formula, space group, method, remark, ΔEf [eV/atom], observed
CuZn3Te4, P-43m, hybrid DFT (HSE06), -, -0.44, -
CaLa2TiO6, C2/m, hybrid DFT (HSE06), -, -3.39, -
SrCaAuSb, F-43m, r²SCAN+rVV10, -, -1.03, -
ZrPd2P2, P-3m1, hybrid DFT (HSE06), -, -0.96, -
LuTiN2, R-3m, DFT (PBEsol), -, -1.87, -
Mg2LiInSe4, Cm, DFT (PBEsol), -, -1.01, -
PtTiGa, P63/mmc, hybrid DFT (HSE06), doubtful: it includes the strain energy of another functional's geometry, -0.55, -
CuAg3Br4, P-43m, DFT-LDA, -, -0.42, -
NbNi5, Cmmm, vdW-DF-cx, doubtful: it includes the strain energy of another functional's geometry, -0.19, -
BaZnGa3, I4mm, PET-OMat-S (machine-learned potential), -, -0.40, -
Mg2YPt2, I4/mmm, hybrid DFT (HSE06), -, -0.97, -
SiGe5P8, Cc, DFT (r2SCAN), -, 0.12, -
ZrAuGa2, P4/mmm, DFT (r2SCAN), -, -0.56, -
Sr2Ta2O7, C2/m, TPSS, doubtful: it includes the strain energy of another functional's geometry, -2.99, -
Nd3SnN, Pm-3m, DFT (r2SCAN), -, -1.24, -
AgRhF4, Cmmm, RPA@r²SCAN, -, -1.39, -
Mg3Hf4Zr2N3, P-1, DFT-LDA, doubtful: it includes the strain energy of another functional's geometry, -1.18, -
MgSc2CSb, P4/mmm, SCAN, doubtful: it includes the strain energy of another functional's geometry, -0.73, -
Hf2MnRh, P4/mmm, PET-OMat-S (machine-learned potential), -, -0.61, -
ordered Mg0.5Hg0.25Zn0.25Se, I-42m, mBEEF, -, -0.94, -
Sr3NiO4, R-3c, DFT (PBEsol), -, -2.27, -
Nb4InB2P, P-6m2, BEEF-vdW, -, -0.62, -
Sc2VZnN, P4/mmm, DFT-LDA, doubtful: it includes the strain energy of another functional's geometry, -0.95, -
Pt2Al3, R-3m, DFT (r2SCAN), -, -0.68, Pt2Al3 (P-3m1): formation enthalpy -475 kJ/mol (quoted from the de Boer and Pretorius compilations)
ScAu4Sn, F-43m, hybrid DFT (HSE06), -, -0.26, -
InCdVBr6, P312, optB86b-vdW, doubtful: it includes the strain energy of another functional's geometry, -1.05, -
Cr2MoVN4, P3m1, DFT-LDA, doubtful: it includes the strain energy of another functional's geometry, -1.02, -
BaScSb, P4/nmm, SOGGA, -, -0.80, -
ZrV2GaN, Cmcm, DFT (PBEsol), -, -0.83, -
MgSiPAs, I212121, DFT (PBEsol), -, -0.35, -
PdPt2Bi2, R-3m, DFT (PBEsol), -, -0.21, -
BeMg3Te3S, Cm, DFT (PBEsol), -, -0.82, -